CrSeBr [P3m1, no. 156] / r2SCAN+rVV10 / E_form -0.95 eV per atom
Cr2AcNaO8 [I-4m2, no. 119] / DFT (r2SCAN) / density of states effective mass for electrons 1.5 mₑ / conduction band effective density of states Nc at 300 K 4.4e+19 per cm³ / energy separation between the two lowest conduction bands 0.31 eV / hole effective mass 5.5 mₑ / mdh* 8.1 mₑ / NV (300 K) 5.8e+20 per cm³
MgZrIrPd [F-43m], 193Ir Mössbauer spectrum / DFT (r2SCAN) / δ(Ir) relative to metallic Ir 1.51 mm/s / quadrupolar splitting for Ir 0.00 mm/s
MgTi2O2(PO4)2 [P21/c] / hybrid DFT (HSE06) / theoretical direct gap Eg^dir 5.18 eV / theoretical SOC-corrected band gap 5.07 eV [measured: band gap 3.37 eV (powder, diffuse reflectance)]
Zn2Rh3Np [P-3m1, no. 164] / DFT (r2SCAN) / V/N 15.4 Å^3/atom
CaAu4Bi4 [I4/m] / r2SCAN+rVV10 / E_form -0.22 eV per atom
MnZnGe2O6 [P21/c, no. 14] / r2SCAN+U / ΔE to next VB (same spin) 0.00 eV
PdCu4Au5 [P4/mmm] / DFT (r2SCAN) / Pd-4d N(EF) per eV per Pd atom 0.34 / Cu-3d N(EF) per eV per Cu atom 0.10 / Au-5d N(EF) per eV per Au atom 0.088
C8H4ClN2OTl [P21/c, no. 14] / r2SCAN+rVV10 / modulus of rigidity 6.2 GPa / Young's modulus E 16.3 GPa / transverse contraction ratio 0.31 / mass density 3.05 g/cm^3 / bulk modulus 13.6 GPa / universal anisotropy 1.7
ordered MgIn0.25Ga3.75 [P4/mmm, no. 123] / DFT (r2SCAN) / V/N 18.3 Å^3/atom
Ti2Rh3Zn [P4/mmm] / DFT (r2SCAN) / mean imaginary dielectric constant ε₂ due to interband transitions at wavelengths of 800 to 2500 nm 31
ZnCuLi2F8 [Cmmm, no. 65] / hybrid DFT (HSE06) / theoretical electronic band gap 0.20 eV
Pt12FeHf3 [P4/mmm, no. 123] / DFT (r2SCAN) / density of states at the Fermi energy including spin-orbit interaction 0.29 per eV per atom / spin-orbit-corrected cohesive energy E_coh 6.19 eV per atom
Ag3Pt2Pd3 [Immm, no. 71] / DFT (r2SCAN) / ratio of absorption cross-section to particle volume for a small sphere suspended in water at wavelengths of 400 to 700 nm 19 μm²/μm³ / ratio of absorption cross-section to particle volume for a small sphere suspended in water at wavelengths of 700 to 1350 nm 4.0 μm²/μm³
CdP2 [P21/c] / DFT (r2SCAN) / second-order elastic constant C46 4.8 GPa
antiperovskite Mn3NiN [Pm-3m] / DFT (r2SCAN) / ε2^inter(0.5 eV) 39 / ε2^inter(0.75 eV) 30 / ε2^inter(1 eV) 26 / ε2^inter(1.25 eV) 26 / ε2^inter(1.5 eV) 22 / ε2^inter(2 eV) 19